First-principles data

According to DFT (PBE), the neutral Bi vacancy (VBi) in maldonite (BiAu₂) (24-atom supercell, Bi-rich conditions) (remark: doubtful) has an E_f of 0.89 eV.
At the DFT (PBE) level, RuFe2 (space group Fmmm) shows a volume of 12.8 Å^3/atom.
At the MACE-MPA-0+D3(BJ) (machine-learned potential) level, monoclinic NbOBrI (space group C2, #5) (remark: without LO-TO splitting) shows a highest phonon wavenumber at q = 0 (without LO–TO splitting) of 477 cm-1.
According to MEAM (force field), the (001) surface of CoCu3 (space group Cmcm) (5.3 Å film) has a surface energy of 1.50 J/m².
According to r2SCAN meta-GGA, the neutral Mo vacancy (VMo) (site 1 of 5) in orthorhombic Mo₇WN₈ (space group Pmm2, #25) (32-atom simulation cell) has an electronic density of states near the Fermi level (within about 0.4 eV) of 0.331 states/eV per atom.
At the DFT (PBEsol) level, hexagonal Co₃ZrB₂ (space group P6/mmm, #191) shows a calculated electronic band gap of 0.00 eV.
According to r2SCAN0, tetragonal ZrHfBa₂O₆ (space group P4/mmm, #123) has a calculated widest band gap in the vicinity of the Fermi level of 6.011 eV and a calculated energy gap between occupied and unoccupied states of 6.011 eV.
At the r2SCAN+rVV10 level, a (100)-oriented tetragonal Pd₂YSb₂ surface (space group P4/nmm, #129) (film thickness 4.5 Å) (remark: doubtful: it includes the strain energy of another functional's geometry) shows a surface energy of 0.81 J/m².
At the r2SCAN meta-GGA level, the (10-11) surface of CaMg2Sb2 (space group P-3m1) (17.7 Å film) shows an EA of 3.98 eV.
At the r2SCAN meta-GGA level, L12 PtPd₃ shows a Debye temperature from elastic wave velocities of 252.5 K.
At the SevenNet-0 (machine-learned potential) level, the neutral Sb vacancy (VSb) in trigonal Ge₂SbGaTe₅ (space group P3m1, #156) (36-site supercell, all Δμ = 0 relative to the elemental phases) (remark: doubtful: it includes the strain energy of another functional's geometry) shows an E_f of 0.79 eV.
According to PET-MAD-S 1.6 (machine-learned potential), cubic SnSi₃Ge₄ (space group P4̄3m, #215) has a bulk modulus K of 70 GPa.
At the DFT (PBE) level, an ultrathin sheet of alpha-TiCl₃ (2-layer) shows a total magnetic moment per atom of 0.25 Bohr magnetons per atom.
At the DFT-LDA level, Sn incorporated on the As sublattice (SnAs) in rhombohedral GaInAsSb (space group R3m, #160) (1 in every 7, with +1.5% equibiaxial strain parallel to (0001) in the ordered crystal's frame) shows an electronic density of states near the Fermi level (within about 0.4 eV) of 0.160 states/eV per atom.
At the PBE+D3(BJ) level, an ultrathin sheet of rhombohedral Bi₂Te₃ (space group R3̄m, #166) (2-layer) shows a cleavage energy Ecl of 0.47 J/m².
At the DFT-LDA level, neutral interstitial Sn (Snᵢ) in trigonal SnTiSe₄ (space group P3m1, #156) (24-atom simulation cell) shows a largest atomic spin magnetic moment of 0.000 μB.
According to DFT (PBE), monoclinic Cr₆Ti₂CN₃ (space group C2, #5) (remark: doubtful: the average over energy may be far from the value at the Fermi level itself, and can even change the other way) has an electronic density of states near the Fermi level (within about 0.4 eV) of 0.958 states/eV per atom.
According to DFT (PBEsol), trigonal SnSi₂Ge₃ (space group P3m1, #156) has a formation energy of 0.08 eV per atom.
According to DFT (PBE), rhombohedral GaIn₃O₆ (space group R3, #146) has a volume of 12.4 Å^3/atom.
According to RPBE, Mg incorporated on the Na sublattice (MgNa) in cubic In₃SrNaP₄ (space group P4̄3m, #215) (1 out of 4) (remark: doubtful: it includes the strain energy of another functional's geometry) has a substitution energy of -1.01 eV.
At the DFT (PBEsol) level, cubic GaPtLi₂ (space group F4̄3m, #216) shows a lattice parameter a of 6.015 Å, a crystallographic density Dx of 8.504 g/cm³, an average distance from each atom to its closest neighbor of 2.605 Å and a minimum interatomic distance of 2.605 Å. Experimentally, it has a = 6.069 Å (diffraction).
At the PET-MAD-S 1.6 (machine-learned potential) level, Si substituting for Ga in zinc-blende GaN (space group F-43m) (1 in 16) shows a substitution energy of -1.52 eV.
At the PBE+D3(BJ) level, an ultrathin sheet of monoclinic ReW₂S₆ (space group Cm, #8) (1-layer slab) shows an average distance from each atom to its closest neighbor of 2.407 Å, a thickness between the outermost atoms of 3.227 Å, a lattice parameter a of 3.151 Å and a cell parameter along the b axis of 16.20 Å.
According to revTPSS, monoclinic TaAlO₄ (space group P2/c, #13) has a calculated widest band gap in the vicinity of the Fermi level of 3.755 eV and a calculated energy gap between occupied and unoccupied states of 3.755 eV.
At the r2SCAN meta-GGA level, Se incorporated on the As sublattice (SeAs) in a sheet of In₂AsBi (dopant: Se, 11.1%) shows a thickness between the outermost atoms of 3.734 Å, a mean dopant–neighbour distance over the 4 closest atoms of 2.839 Å and a relative change in area per atom of 2.071 %.
According to DFT (PBE), Na2PtH4 (space group I4/mmm) has an average electronic part of the relative permittivity of 3.457, an isotropically averaged refractive index n(λ → ∞) of 1.859 and a refractive index difference ne − no of -0.039.
According to DFT (PBEsol), Ga substituting for Si in Sn3Si3N8 (space group P-6) (1 in 6) has a substitution energy of 3.08 eV.
At the rVV10 level, monoclinic PbSnGe₂Se₄ (space group Pm, #6) shows a bulk modulus K of 28 GPa.
According to DFT (PBEsol), monoclinic Nb₂Mn₂O₇ (space group C2/m, #12) (remark: not the ground state) has a harmonic mean of the directional hole effective masses of 1.497 m_e, a Hill-averaged shear modulus GH of 15.92 GPa, a Young's modulus (Voigt–Reuss–Hill average) of 45.46 GPa, an ω_max(Γ) of the simulation cell of 860.5 cm-1, a largest atomic spin magnetic moment of 3.916 μB and an isotropic Poisson ratio (VRH) of 0.428.
According to RPBE, the neutral Mo vacancy (VMo) in a sheet of MoS₂ (36-atom simulation cell) has an ionization energy of 5.58 eV.
According to SevenNet-l3i5 (machine-learned potential), FeB-type NiY has a formation energy of -0.45 eV per atom.
According to DFT (PBE), monoclinic PbSnSi₄Ge₆ (space group C2, #5) has a crystallographic density Dx of 4.864 g/cm³, an average distance from each atom to its closest neighbor of 2.488 Å, a lattice parameter a of 5.814 Å, a cell parameter along the b axis of 17.65 Å, a lattice parameter c of 5.815 Å and a lattice angle β of the conventional cell of 90.30 °.